Computed values

Q: What does MACE-MPA-0 (machine-learned potential) give for Hf3NbCN2 (I4mm)?
A: The average volume per atom is 13.2 Å^3/atom.

Q: What does DFT (r2SCAN) give for trigonal Pd2Cd5In (P3m1)?
A: The average volume per atom is 20.2 Å^3/atom.

Task: estimate the DFT (r2SCAN) result for tetragonal gallium phosphide (P4_2/mnm).
Answer: average volume per atom 21.4 Å^3/atom
In the lab, GaP (F-43m) shows a volume of 20.24 Å³/atom (diffraction).

Task: estimate the DFT (PBEsol) result for monoclinic Fe2Co5 (C2/m).
Answer: average volume per atom 10.5 Å^3/atom

Q: What does PET-OMAD-S (machine-learned potential) give for hexagonal BaRh3Ge2 (P6/mmm)?
A: The average volume per atom is 17.9 Å^3/atom.

Task: estimate the DFT (r2SCAN) result for tetragonal Sr2CuFeO3S (P4/nmm).
Answer: average volume per atom 14.8 Å^3/atom

Q: What does PET-OMat-S (machine-learned potential) give for monoclinic Ba3Zn2Ge4 (C2/m)?
A: The average volume per atom is 28.3 Å^3/atom.

Task: estimate the DFT (r2SCAN) result for tetragonal BeCu2Br4 (I-42m).
Answer: average volume per atom 23.8 Å^3/atom

Task: estimate the DFT (PBEsol) result for Pd2SeS3 (P21).
Answer: average volume per atom 19.3 Å^3/atom

Task: estimate the DFT (r2SCAN) result for AsAgSe2 (R-3m).
Answer: average volume per atom 21.4 Å^3/atom
Measurements on it find a volume of 22.54 Å³/atom (diffraction).

Task: estimate the PET-OMat-S (machine-learned potential) result for monoclinic Co2Pt3Ni4 (C2/m).
Answer: average volume per atom 12.6 Å^3/atom

Task: estimate the DFT (r2SCAN) result for Zr2VGe6 (C222).
Answer: average volume per atom 16.9 Å^3/atom

Q: What does EAM (force field) give for cubic Ni3AgAl4 (Im-3m)?
A: The average volume per atom is 14.6 Å^3/atom.

Q: What does hybrid DFT (HSE06) give for rhombohedral Pd3Tl2SeS (R3m)?
A: The average volume per atom is 20.6 Å^3/atom.

Task: estimate the PET-OMat-S (machine-learned potential) result for AgAlTe2 (I-42d).
Answer: average volume per atom 31.5 Å^3/atom
Experimentally, it has a volume of 29.31 Å³/atom (diffraction).

Q: What does DFT (r2SCAN) give for wurtz-stannite MgCu2SiS4?
A: The average volume per atom is 18.6 Å^3/atom.
In experiments on it, the volume is 18.83 Å³/atom (293 K, diffraction).

Task: estimate the DFT (r2SCAN) result for Ba3NF3 (P21/m).
Answer: average volume per atom 22.8 Å^3/atom

Task: estimate the PET-MAD-S 1.6 (machine-learned potential) result for monoclinic Lu4Al3GaC4 (Cm).
Answer: average volume per atom 15.1 Å^3/atom

Task: estimate the DFT (PBEsol) result for orthorhombic LaSmRh4Si4 (Cmmm).
Answer: average volume per atom 16.8 Å^3/atom

Q: What does PET-OMat-S (machine-learned potential) give for tetragonal Co2AlSi (P4/mmm)?
A: The average volume per atom is 11.2 Å^3/atom.

Q: What does MACE-MPA-0+D3(BJ) (machine-learned potential) give for Mg2Cd2Te3S (Cm)?
A: The average volume per atom is 31.4 Å^3/atom.

Q: What does DFT (PBEsol) give for orthorhombic Au3Cu2In (Cmmm)?
A: The average volume per atom is 15.8 Å^3/atom.

Task: estimate the EAM (force field) result for hexagonal Pt2Ag7 (P-62m).
Answer: average volume per atom 16.5 Å^3/atom

Task: estimate the DFT (r2SCAN) result for orthorhombic Co2Pd6Ni (Fmmm).
Answer: average volume per atom 13.8 Å^3/atom